Calculated properties

La2SnCl2 in R-3m
functional: CAM-B3LYP
computed band gap E_g: 3.25 eV

TiPtAg₂ in P2₁/m, on the lattice of TiPtCo2
functional: HSE06 hybrid DFT
computed band gap E_g: 0.00 eV

InSiO3 in P-31m
functional: evGW0@r2SCAN
computed band gap E_g: 4.35 eV

Rb₄BeAsP in Cm
functional: HSE06 hybrid DFT
computed band gap E_g: 1.45 eV

Sc2NiB4 in Ibam
functional: BEEF-vdW
computed band gap E_g: 0.00 eV

Mo₂ReSnS₈ in Pmm2, Pmm2 order with 0% unlike pairs
functional: HSEsol
computed band gap E_g: 0.00 eV

ordered Sr₀.₅Ca₀.₅MgCu₂ in P4/mmm, -1% uniaxial strain along [100]
functional: r2SCAN meta-GGA
computed band gap E_g: 0.00 eV

ordered Zr₀.₇₅Ti₀.₂₅As in P3m1, at 2.5 GPa
functional: r2SCAN meta-GGA
computed band gap E_g: 0.00 eV

Mn5S6 in P-31c
functional: PBEsol+DMFT
remark: not the ground state
computed band gap E_g: 0.00 eV

GaAl₅P₄As₂ in Cm
functional: GW (G0W0@PBE)
computed band gap E_g: 2.32 eV

SrCl₂ (strontium chloride) in P6₃/mmc
functional: DSH
computed band gap E_g: 6.40 eV
expt.: SrCl2 (Fm-3m): band gap 7.5 eV

K2LiAg3V2O8 in P-4, +1% biaxial strain in the (001) plane
functional: GW (G0W0@r2SCAN)
computed band gap E_g: 3.40 eV

Na₄GaCl₅ in C2/m, +1% biaxial strain in the (001) plane
functional: DFT-LDA
computed band gap E_g: 3.70 eV

LuNiPb in P63mc
functional: r2SCAN meta-GGA
computed band gap E_g: 0.00 eV

W₂CoIr in Pmma, -1.5% biaxial strain in the (010) plane
functional: DFT (PBEsol)
computed band gap E_g: 0.00 eV

WSSe in P3m1
functional: optB88-vdW
computed band gap E_g: 0.76 eV
expt.: WSSe (R3m): optical gap 1.84 eV (film, 1 layer, photoluminescence band centre)

K2NiF4-type calcium orthogermanate in I4/mmm, +1.5% uniaxial strain along [110], other dimensions held
functional: TPSS
computed band gap E_g: 2.92 eV

SnMoS₄ in Cm
functional: HSE06 hybrid DFT
computed band gap E_g: 0.00 eV

NbMoWPt2Si6 in P1
functional: optB88-vdW
computed band gap E_g: 0.00 eV

MnCoCd₂ in P4/mmm
functional: HSE06 hybrid DFT
computed band gap E_g: 0.00 eV

Ca2Nb2SnGe in Cmcm, +0.5% uniaxial strain along [010]
functional: DFT (PBEsol)
computed band gap E_g: 0.00 eV

TiVMo₂N₂ in Amm2
functional: HSE06 hybrid DFT
computed band gap E_g: 0.00 eV

wolframite-type manganese molybdate, -2.25% biaxial strain in the (001) plane, other dimensions held
functional: HSE06 hybrid DFT
computed band gap E_g: 1.26 eV

NaSb3O4Br2 in Amm2
functional: HSE06 hybrid DFT
computed band gap E_g: 2.48 eV

KSe₃ in C2
functional: B1WC
computed band gap E_g: 2.24 eV

PtPd₃P in C2/m, -1% biaxial strain in the (001) plane
functional: HSE06 hybrid DFT
computed band gap E_g: 0.00 eV

W₂Ru₄IrPt in P1
functional: DFT (PBEsol)
computed band gap E_g: 0.00 eV

Mn2Ag5Ga in Pbam
functional: MS0
remark: not the ground state
computed band gap E_g: 0.00 eV

Zr₆SiSb₂ in P-62m
functional: r2SCAN meta-GGA
computed band gap E_g: 0.00 eV

TaS₂ (tantalum(IV) sulfide) in Fmm2, started as Cmm2
functional: HSEsol
computed band gap E_g: 0.00 eV

MnRh₅Ag₂ in I4/mmm
functional: HSE06 hybrid DFT
remark: not the ground state
computed band gap E_g: 0.00 eV

Cd₃S₂Te in Cm, Imm2 order
functional: B1WC
computed band gap E_g: 1.36 eV